Computed values

trigonal Ag1 Ba1 Fe1 Na1 O8 V2 (P3m1, trigonal), -1% (0001) biaxial strain by r²SCAN -> volume 12.8 Å³/atom
trigonal Al5 In1 N6 (P3m1, trigonal), -1% (0001) biaxial strain by r²SCAN -> unit-cell parameter a 3.137 angstrom, lattice parameter c 15.54 angstrom, ρ 4.186 g/cm^3, ⟨dNN⟩ 1.899 angstrom, shortest In–neighbor distance in the first coordination shell 2.055 angstrom, maximum first-shell bond length around indium 2.190 angstrom
hexagonal Au1 Sb3 Sr2 Zn2 (P63/mmc, hexagonal), at a pressure of 0.5 GPa by GGA-PBEsol -> bulk modulus K 53 GPa
cubic Ge1 O5 Sr3 (P-43m, cubic) by rigid-ion Morse (force field) -> volume 17.4 Å³/atom
1T-HfSe2 (P-3m1, trigonal), under +3.38% shear between [11-20] and [1-100] by GW (G0W0 from HSE06) -> calculated direct band gap 2.338 eV; vs experimental value: unstrained HfSe2 (1T, P-3m1): smallest direct gap = 2.02 eV (reflectivity)
hexagonal W2 Zr1 (P63/mmc, hexagonal), lattice fixed to that of TiW2 by GGA-PBEsol -> calculated energy gap 0.00 eV; vs experimental value: unstrained W2 Zr1 (Fd-3m): band gap = 0 eV (a metal, no gap)
tetragonal Hg1 Se1 Te1 Zn1 (P-4m2, tetragonal) by Stillinger-Weber (force field) -> elastic constant C44 20.66 GPa, VRH Poisson's ratio 0.345, longitudinal acoustic velocity (polycrystalline average) 3.250 km s⁻¹, aggregate shear-wave velocity VS 1.579 km s⁻¹, Debye temperature derived from elastic moduli 174.0 K
monoclinic Cr5 Fe2 Li5 O12 (C2, monoclinic) by r²SCAN -> calculated gap between occupied and unoccupied bands at the sampled k-points (may overestimate the band gap, reported as 0 below 0.1 eV) 0.17 eV
Y3Sc3AsSe5 (Cm) by GGA-PBEsol -> volume 21.5 Å³/atom
TaSiC2 (P-4m2), on the lattice of TiSiC2 by vdW-DF2 -> lowest zone-center optical phonon frequency (negative if imaginary) 199.9 cm⁻¹
MoPtCo6 (P4/mmm) by PBEsol+SOC -> total magnetic moment per atom 0.75 μB/atom
MnPtP (P4/nmm) by WC -> mean density of states in a window of roughly ±0.2 eV centred on EF 0.602 states/eV per atom, DOS spin polarization near EF -40.52 %, maximum site-projected spin moment 2.125 Bohr magnetons, MAE per atom (> 0 for easy axis) -0.355 meV per atom, magnetocrystalline anisotropy constant K (K > 0 for an easy axis) -4.147 MJ/m³, μ_orb of the most magnetic element 0.021 Bohr magnetons
cubic In1 Mn1 Ni1 Pt1 (F-43m, cubic), at a pressure of 4 GPa by LDA -> total magnetic moment per atom 1.01 μB/atom
orthorhombic Ga1 Pd2 Sb1 Ti2 (Ama2, orthorhombic), at a pressure of 2.5 GPa by HSE06 -> calculated energy gap 0.91 eV
rhombohedral Al3 Pt1 W2 (R-3m, rhombohedral) by MACE-MPA-0 (machine-learned potential) -> lowest zone-center optical phonon frequency (negative if imaginary) -82.53 cm⁻¹
tetragonal Co1 Fe2 Mo1 (P4/mmm, tetragonal) by MACE-MPA-0 (machine-learned potential) -> formation energy per atom 0.07 eV per atom
cubic Cr1 Ru3 (Pm-3m, cubic), uniaxially strained by +2.4% along [001] by vdW-DF-cx -> volume 13.2 Å³/atom
Y5La3Sb8 (R-3m) by GGA-PBEsol -> formation energy per atom -1.21 eV per atom
NbAuGa (P63/mmc) by MS1 -> volume 16.4 Å³/atom
monoclinic Ge1 S1 Se3 Sn1 (P21/m, monoclinic), +1.5% (100) biaxial strain by HSE06+D3 -> volume 24.7 Å³/atom
orthorhombic Al3 Ni2 Pt1 (Cmmm, orthorhombic) by r2SCAN+rVV10 -> calculated energy gap 0.00 eV
monoclinic C6H9N3S2 (P21, monoclinic), +1.2% (001) biaxial strain by rVV10 -> volume 11.8 Å³/atom
AgNa2Cl3 (P-3m1) by HSE06 (remark: without LO-TO splitting) -> ω_max(Γ) 232 cm⁻¹
triclinic C6H10N22O4 (P-1, triclinic), at a pressure of 1.5 GPa by PET-OMAD-S+D3(BJ) (machine-learned potential) -> lowest zone-center optical phonon frequency (negative if imaginary) 47.37 cm⁻¹